ScBi2S4I (P4/mmm) by optB86b-vdW -> theoretical Eg 0.00 eV
GeBi3SbTe7 (P3m1), -3% biaxial strain in the (0001) plane by HSE06@PBE -> theoretical Eg 0.46 eV
CoNi3Si8 (P4/mmm, #123), sheared by +3.38% between the [110] and [001] axes by GGA-PBEsol -> theoretical Eg 0.00 eV
Zn3S2Se (P3m1, #156), biaxially strained by +2% in the (0001) plane by HSE06@PBE -> theoretical Eg 2.56 eV
Cs4As3Cl3 (Cm) by HSE06@PBE -> theoretical Eg 1.03 eV
LiRuN (P63mc), +2.4% biaxial strain in the (0001) plane by GGA-PBEsol -> theoretical Eg 0.35 eV
Sb2S2Te (I4_1md, #109) by r2SCAN+rVV10 -> theoretical Eg 1.59 eV
NaCl-type ErSb by DFT-LDA -> theoretical Eg 0.00 eV
zinc-blende SiGe (F-43m) by PW91 -> theoretical Eg 0.63 eV; vs measured: Si0.5Ge0.5 (alloy, amorphous): optical gap = 1.43 eV (film, hydrogenated a-Si,Ge:H, about 50 at.% Ge, magnetron sputtered, Tauc plot)
ordered W0.25Mo0.75Se0.25Te1.75 (Pm, #6), biaxially strained by +2.4% in the (001) plane by rev-vdW-DF2 -> theoretical Eg 0.00 eV
ordered Zn0.5Hg0.5Se0.5Te0.5 (R3m, #160) by r²SCAN -> theoretical Eg 0.00 eV
K2PtC2 (P-3m1, #164), +1% uniaxial deformation along [11-20] by HSE06@PBE -> theoretical Eg 1.70 eV
wurtzite SiC, sheared by +1.5% between the [1-100] and [0001] axes by HSE06@PBE -> theoretical Eg 3.18 eV; vs measured: unstrained SiC (2H, P63mc): band gap = 3.2 eV
ordered CdSe0.2Te0.8 (I4/mmm, #139), pressure: 3 GPa by r²SCAN -> theoretical Eg 0.00 eV; vs measured: CdSe0.2Te0.8 (alloy, F-43m) at ambient pressure: band gap = 1.43 eV (photoluminescence)
HfZrVRe3 (P6_3mc, #186), biaxially strained by -1.5% in the (0001) plane by DFT-LDA -> theoretical Eg 0.00 eV
ordered Hf0.25Zr0.25Ti0.5Mo2 (P3m1, #156) by GGA-PBE -> theoretical Eg 0.00 eV